Calculated properties

At the SevenNet-l3i5 (machine-learned potential) level, Ti₃VO₈ [C2/m, no. 12] (+3.6% shear, axes [010] and [100]) shows an E_strained − E_unstrained of 3.773 meV per atom and a shear component of the stress tensor of 3.170 GPa.
At the PBE+U level, Ca₅V₄NiO₁₅ [P3̄m1, no. 164] shows a cell length a of 5.422 angstrom and a lattice constant c of 11.39 angstrom.
At the PBE level, ordered Mg₀.₂Zn₀.₈Se [R3m, no. 160] shows a calculated energy band gap of 1.45 eV.
At the PBE level, Zr18Co5Sn4 [Pm] shows an average volume per atom of 20.7 Å³ per atom.
At the optB88-vdW level, CuPt-ordered InAs₀.₅Sb₀.₅ shows a B0 of 41 GPa.
According to PBE+D3(BJ), SbNbBi2Br2 [P-6m2] (on the lattice of SbNbBi2I2) has a mean nearest-neighbour (NN) spacing of 3.024 angstrom and an average Br-site bond length (3 nearest neighbors) of 3.029 angstrom.
At the PBE level, ordered Ba₀.₅Sr₀.₅MnO₃ [P6̄m2, no. 187] shows a magnetization M of 0.60 μ_B/atom.
According to PBE, awaruite (Ni₃Fe) (+2% equibiaxial strain in (001), other strain components zero) has a N(E) within ~0.2 eV of EF of 0.750 states/eV per atom, a spin polarization around the Fermi energy of -59.37 %, a largest single-site spin moment (m_max) of 2.998 μ_B, an E_strained − E_unstrained of 10.59 meV per atom and a mean in-plane stress σ∥ (positive = tensile) of 7.745 GPa. Experimentally, unstrained Ni3Fe (Pm-3m) has an ordered moment of 2.75 μB (for Fe, neutron diffraction).
According to PBE, BaSc₂HfO₆ [R32, no. 155] has a conduction-band effective mass of 0.50 m_0.
At the r2SCAN level, WTaTe₄ [P6̄m2, no. 187] (remark: doubtful: it includes the strain energy of another functional's geometry) shows an enthalpy of formation of -0.24 eV atom⁻¹.
According to MACE-MPA-0 (machine-learned potential), VGeSi [P4mm] (remark: without LO-TO splitting) has a top zone-centre optical mode of 370 cm⁻¹.
At the LDA level, ordered Zr₀.₅Hf₀.₅O₂ [I4̄m2, no. 119] (remark: doubtful) shows a hole effective mass mh* harmonically averaged over directions of 1.108 m_0.
According to LDA, Hg₂AsI [R3m, no. 160] has a N(E) within ~0.2 eV of EF of 0.065 states/eV per atom, a shear modulus (VRH average) of 7.05 GPa, a Hill-averaged Young's modulus of 19.92 GPa, a C33 of 47.86 GPa and a C44 of 2.42 GPa.
According to PBE, Ba₂Fe₄P₃Br₃ [Amm2, no. 38] has a N(E) within ~0.4 eV of EF of 0.617 states/eV per atom, a spin polarization around the Fermi energy of -27.59 % and a largest single-site spin moment (m_max) of 2.389 μ_B.
According to PBEsol, ZrTaWSi6 [P2] (+1.5% uniaxial strain along [010], other dimensions held) has a N(E) within ~0.2 eV of EF of 0.313 states/eV per atom, an E_strained − E_unstrained of 4.598 meV per atom and an axial stress under uniaxial loading (tensile positive) of 6.541 GPa.
At the WC level, WSb2 [Pnnm] shows an average volume per atom of 23.0 Å³ per atom.
According to optB86b-vdW, InCu₇O₄ [C2/m, no. 12] (remark: doubtful: it includes the strain energy of another functional's geometry) has an enthalpy of formation of -0.50 eV atom⁻¹.
According to PBE, Co4GeSi3 [R3] (at 5 GPa) has an average volume per atom of 11.0 Å³ per atom.
According to PBEsol, NaCuZnTe2 [P-4m2] has a density of 5.431 g/cm3, a mean nearest-neighbour (NN) spacing of 2.714 angstrom, a cell length a of 4.381 angstrom, a lattice constant c of 6.486 angstrom and an average Zn-site bond length (4 nearest neighbors) of 2.661 angstrom.
According to PET-OMat-S (machine-learned potential), Hf₂VTiO₈ [P4̄m2, no. 115] (remark: without LO-TO splitting) has a top zone-centre optical mode of 678 cm⁻¹.
According to r2SCAN+D3(BJ), ordered AlSe₀.₇₅S₀.₂₅ [P3m1, no. 156] ((0001)-plane biaxial strain: +0.8%) has a conduction-band effective mass of 0.48 m_0.
At the PBEsol level, BaTaO₃ [Pm3̄m, no. 221] shows an average volume per atom of 13.5 Å³ per atom.
At the PBE level, delta-TaN [Fm-3m] shows a N(E) within ~0.2 eV of EF of 0.398 states/eV per atom.
At the HSE06 level, Li₃BaGaTe₄ [P4̄3m, no. 215] (keeping the Li₃SrGaTe₄ lattice) shows a calculated energy band gap of 2.36 eV.